Crystal	Space group	Case	Theory	Remark	Result	experimental value
monoclinic ordered Al₀.₅Ga₀.₅S	Cm	-	rVV10	-	bulk modulus B0 31 GPa	-
orthorhombic gallium orthophosphate (GaPO₄)	C222₁	-	PBEsol	-	average electronic part of the relative permittivity 2.572; static refractive index n(0) averaged over directions 1.604	GaPO4 (P3121): electronic permittivity = 2.57 (optical); GaPO4 (cristobalite type): refractive index = 1.56 (at 589 nm)
Mn2AlGe	I4mm	+2% uniaxial strain along [110], other dimensions held	SevenNet-l3i5 (machine-learned potential)	-	lowest Γ-point phonon frequency excluding acoustic modes (imaginary reported as negative) 71.25 cm^-1	-
tetragonal Al₂GeSe	I4̄2d	-	PET-OMAD-S (machine-learned potential)	-	volume 23.7 A^3/atom	-
tetragonal MgHf₂Ti	P4/mmm	-	r2SCAN	-	volume 21.0 A^3/atom	-
hexagonal VC₂	P6/mmm	in the unit cell of VB₂	HSE12s	doubtful; without LO-TO splitting	highest optical phonon frequency at Γ 553 cm^-1	-
orthorhombic HfNi₅	Cmmm	biaxial ε∥ = -1.5%, (100) plane	PBEsol	without LO-TO splitting	highest optical phonon frequency at Γ 277 cm^-1	-
tetragonal Cu₂AuBiSe₄	I4̄2m	-	r2SCAN	-	heat of formation -0.14 eV atom⁻¹	-
trigonal Ga₃Al₃TeSe₂S₃	P31m	-	M06-SX	doubtful: it includes the strain energy of another functional's geometry	excess enthalpy over a mechanical mixture of P3m1 GaAlTeS and P3m1 GaAlSeS -1.256 meV per atom	-
tetragonal B₂CTe	I4̄2d	-	SevenNet-l3i5 (machine-learned potential)	doubtful: it relaxed to a cell whose proportions differ from the given one's by over 8%	bulk modulus B0 211 GPa	-
tetragonal ordered Mg₀.₅Cd₀.₂₅Zn₀.₂₅Te	P4̄2m	-	PBEsol	-	elastic stiffness coefficient c13 34.45 GPa; elastic stiffness coefficient c33 53.03 GPa; elastic stiffness coefficient c44 19.45 GPa; Voigt-Reuss-Hill Poisson ratio ν_VRH 0.341; longitudinal wave velocity of the polycrystalline aggregate 3.553 km s⁻¹; polycrystalline transverse sound velocity 1.747 km s⁻¹	-
monoclinic ordered In₀.₅Ga₀.₂₅Al₀.₂₅Te	C2	-	GW (G₀W₀@HSE06)	-	calculated VBM–CBM gap 1.39 eV	-
orthorhombic Ca₃SiO	Imma	-	MACE-MPA-0 (machine-learned potential)	-	volume 21.5 A^3/atom	Ca3SiO (Pnma): volume = 20.98 Å³/atom (diffraction)
tetragonal TiMnPt₂	I4/mmm	-	HSE12s	-	lowest Γ-point phonon frequency excluding acoustic modes (imaginary reported as negative) 92.28 cm^-1	-
trigonal BaMgPd₂In₂	P3̄m1	-	HSE06	-	lowest Γ-point phonon frequency excluding acoustic modes (imaginary reported as negative) 59.56 cm^-1	-
tetragonal LaRuIrB₂	I4̄m2	-	r2SCAN+rVV10	-	heat of formation -0.67 eV atom⁻¹	-